Simulation summary

Crystal  Symmetry  Case  observed  Theory  Remark  Top optical phonon [cm-1]
Ti3AlC  Pm-3m  +0.75% uniaxial strain along [110]  -  r2SCAN meta-GGA  without LO-TO splitting  695
InRu2Y3  P4/mmm  -2% biaxial strain in the (110) plane  -  r2SCAN meta-GGA  without LO-TO splitting  222
VTiTa4N6  P-6  -  -  MACE-MPA-0 (machine-learned potential)  without LO-TO splitting  557
zinc blende gallium antimonide  F-43m  -1.5% biaxial strain in the (110) plane  GaSb (F-43m): highest zone-centre phonon = 226 cm⁻¹ (by Raman scattering, on a bulk sample)  DFT (PBEsol)  without LO-TO splitting  227
GaInZn2Ag4  Cmmm  +1.5% uniaxial strain along [001], other dimensions held  -  HSE06 hybrid DFT  without LO-TO splitting  158
Ga3AgCa  I-4m2  -  -  PET-OMat-S (machine-learned potential)  without LO-TO splitting  227
Hf2ZrS4Te2  P3m1  at 1 GPa  -  rVV10  without LO-TO splitting  307
Al2GeS  I-42d  -1% biaxial strain in the (110) plane  -  PBE0+SOC  without LO-TO splitting  408
In4CdP4Se  R3m  on the lattice of CdGa4P4Se  -  r2SCAN meta-GGA  without LO-TO splitting  414
Zn3MgS2Se2  R-3m  -  -  DFT (PBEsol)  without LO-TO splitting  314
Sn3Ge8Si  P3m1  +4.5% shear strain between [11-20] and [0001]  -  DFT (PBEsol)  without LO-TO splitting  358
Cu2AuPtPd  Cm  at 10 GPa  -  DFT (PBEsol)  without LO-TO splitting  237